Computed values

Crystal; Symmetry; Case; Theory; Result; experimental value
CuMgInTe3; Cm; -; DD-RSH-CAM with spin-orbit coupling; calculated band gap 1.65 eV; -
CdRe₂O₈ (cadmium perrhenate); P3̄m1, no. 164; -; r2SCAN meta-GGA; "elongation of the equilibrium shape 1; flatness of the equilibrium shape 2.48; share of the equilibrium shape on its main form of face 47 %; mean surface energy of the equilibrium shape 0.17 J/m²; formation energy of a 5 nm particle -1.683 eV per atom; share of the equilibrium shape on {0001} 47 %"; -
GaLa₃OS₅; Pnma, no. 62; -; HSEsol; "calculated least direct gap 1.85 eV; calculated band gap with spin-orbit coupling 1.84 eV; density 5.20 g/cm³; energy above competing phases -12 meV/atom"; band gap 2.3 eV (diffuse reflectance)
BIn₁₆O₂₄; P1, no. 1; no spin; r2SCAN meta-GGA; "density 6.81 g/cm³; cohesive energy 4.52 eV/atom; states at Fermi level 0.073 per eV per atom"; -
chalcopyrite-type LiN₂P; -; -; HSE06+D3; energy of formation -1.02 eV per atom; -
Mn2ScO5; Cmcm; -; r2SCAN meta-GGA; energy of formation -2.58 eV per atom; -
CdInON; Pca21; (010) surface; r2SCAN meta-GGA; surface energy 0.88 J/m²; -
Si₄Y₃; Immm, no. 71; -; r2SCAN meta-GGA; "shear modulus 65 GPa; Young's modulus 160 GPa"; -